orthorhombic La4Zn3Bi8 (Fmm2), neutral Zn on the Bi site (Zn_Bi) (site 2 of 3), 30-atom cell, from the pure elements
functional: r²SCAN
remark: doubtful
defect formation enthalpy ΔH_f: 1.44 eV

rhombohedral LiLuS2 (R-3m)
functional: HSE
length of lattice vector a: 3.826 Å
unit-cell edge length c: 18.41 Å
calculated density: 5.250 g/cm³
average nearest-neighbour interatomic distance: 2.685 Å
avg. distance from S to its 6 NNs: 2.690 Å
expt.: a = 3.813, c = 18.41 Å